Computed values

CaMnSn [P4/nmm] | DFT-HSE06 | calculated min. direct gap: 0.48 eV
TlCuTe [Pnma] | DFT-HSE06 | calculated min. direct gap: 1.34 eV
RbGaF₄ [P4/mbm] | DFT-HSE06 | calculated min. direct gap: 8.22 eV
TlLaP₂Se₆ [P2₁/c] | DFT-HSE06 | calculated min. direct gap: 2.69 eV
LaPS [P21/m] | DFT-HSE06 | calculated min. direct gap: 1.19 eV
Li2Ti(BO3)2 [R-3] | DFT-HSE06 | calculated min. direct gap: 5.03 eV | D_calc: 3.03 g/cm³ | energy above the convex hull of competing phases: 40 meV atom⁻¹
MgB₂C₂ [I4/mcm] | DFT-HSE06 | calculated min. direct gap: 2.02 eV
Sr₂GaGeP [P2₁/m] | DFT-HSE06 | calculated min. direct gap: 0.88 eV
CaMn₂P₂ [P-3m1] | DFT-HSE06 | calculated min. direct gap: 2.06 eV
Sc2GaF9 [P-3m1] | DFT-HSE06 | calculated min. direct gap: 9.10 eV
CsLiMoO4 [I-4] | DFT-HSE06 | calculated min. direct gap: 6.14 eV [expt.: CsLiMoO4 (F-43m): optical gap 4.2 eV (single crystal, optical absorption edge)]
CeTiO4 [P4/nbm] | DFT-HSE06 | calculated min. direct gap: 3.16 eV